Computed values

PBE run on Co8SiGe3 (space group P-6m2, hexagonal) finished: enthalpy of formation = -0.2 eV per atom
PBEsol run on MnP-type nickel monosilicide, +0.5% [010] uniaxial strain finished: unit-cell parameter a = 5.128 angstrom, cell length b = 3.332 angstrom, cell length c = 5.538 angstrom, density ρ = 6.092 g/cc, mean nearest-neighbour distance = 2.266 angstrom, minimum first-shell coordination distance d_min of Ni = 2.266 angstrom; vs experiment: NiSi (Pnma): a = 5.182, b = 3.334, c = 5.619 Å (powder X-ray diffraction, on the paper's own axes); unstrained NiSi (B31 (MnP type), Pnma): density = 5.86 g/cm³
MACE-MPA-0+D3(BJ) (machine-learned potential) run on W3MoSe6Te2 (space group P3m1, trigonal), under biaxial strain of -0.75% in the (0001) plane finished: mean atomic volume = 21 A^3/atom
r²SCAN run on ScInN2 (space group R-3m, rhombohedral), under biaxial strain of +1.6% in the (0001) plane finished: mean atomic volume = 12 A^3/atom
PBE run on Co3Fe (space group Pm-3m) finished: mean atomic volume = 11 A^3/atom
PBE run on ZrTi2TaVN5 (space group Imm2, orthorhombic), uniaxial [001] strain of -4.5%, laterally clamped finished: mean nearest-neighbour distance = 2.102 angstrom, minimum first-shell coordination distance d_min of Ta = 2.118 angstrom, largest Ta–ligand distance in the first coordination shell = 2.179 angstrom
PET-OMat-S (machine-learned potential) run on SnGeS2 (space group P4/mmm) finished: isotropic shear modulus μ (Hill approximation) = 27.41 GPa, Young's modulus E in the Hill approximation = 69.83 GPa, C11 = 86.17 GPa, C12 = 57.55 GPa, C13 = 10.67 GPa, C33 = 133.2 GPa
PBE run on Mg2GeHfO6 (space group Cc, monoclinic) finished: CBM effective mass = 0.41 m0
PBEsol run on BaPbTi2O6 (space group Pmm2, orthorhombic), under biaxial strain of +1.5% in the (001) plane (remark: doubtful) finished: CBM effective mass = 0.68 m0
Vashishta (force field) run on beta-tridymite SiO2 (space group P63/mmc), +1.2% biaxial strain in the (0001) plane finished: mean atomic volume = 17 A^3/atom; vs experiment: unstrained SiO2 (P63/mmc): volume = 15.23 Å³/atom (diffraction)
r²SCAN run on YAlBN3 (space group P3m1, trigonal) finished: orientationally averaged effective hole mass (harmonic average) = 0.936 m0
GFN1-xTB (tight binding) run on W3TaS2Se6 (space group P3m1, trigonal) finished: mean atomic volume = 18 A^3/atom
PBE+D3(BJ) run on WMo3S6Se2 (space group Cm, monoclinic), P = 2 GPa finished: calculated minimum direct energy gap = 1.328 eV
PW91 run on α-WB (space group I41/amd), -3% biaxial strain in the (001) plane finished: density of states N(E) averaged over approximately EF ± 0.2 eV = 0.290 states/eV per atom
PBEsol run on AuGaAl (space group F-43m, cubic) finished: C44 = 40.20 GPa
PBE run on L12 Ni3Fe (space group Pm-3m, cubic), under biaxial strain of -1% in the (001) plane finished: mean atomic volume = 11 A^3/atom; vs experiment: unstrained Ni3Fe (Pm-3m): volume = 11.14 Å³/atom (diffraction)
PBE run on B1 indium nitride finished: density ρ = 8.246 g/cc, mean nearest-neighbour distance = 2.350 angstrom, unit-cell parameter a = 4.699 angstrom, average distance from the In site to its 6 nearest neighbors = 2.350 angstrom; vs experiment: InN (wurtzite, P63mc): density = 6810 kg/m³ (300 K)
vdW-DF2 run on TaNbC2 (space group P-6m2, hexagonal) finished: density of states N(E) averaged over approximately EF ± 0.2 eV = 0.835 states/eV per atom
LDA run on CrTaC2 (space group R-3m, rhombohedral) finished: density of states N(E) averaged over approximately EF ± 0.2 eV = 0.694 states/eV per atom, mean carrier speed at the Fermi energy = 2.859 10⁵ m/s, spin polarization near the Fermi level = 33.25 %, maximum local spin moment = 1.445 Bohr magnetons
PET-MAD-S 1.6 (machine-learned potential) run on Ga4N2PAs (space group I-42m, tetragonal), under biaxial strain of +2% in the (110) plane finished: mean atomic volume = 16 A^3/atom
WC run on In6GaSbAs6 (space group R3m), at 1.5 GPa finished: mean atomic volume = 28 A^3/atom
r²SCAN run on Ti2CuAl (space group Pmmm, orthorhombic) finished: enthalpy of formation = -0.2 eV per atom
r²SCAN run on Ge2Si (space group Imm2, orthorhombic) finished: enthalpy of formation = 0.0 eV per atom
PBE run on Be5ZnO6 (space group Cm), +2% biaxial strain in the (001) plane finished: mean atomic volume = 8 A^3/atom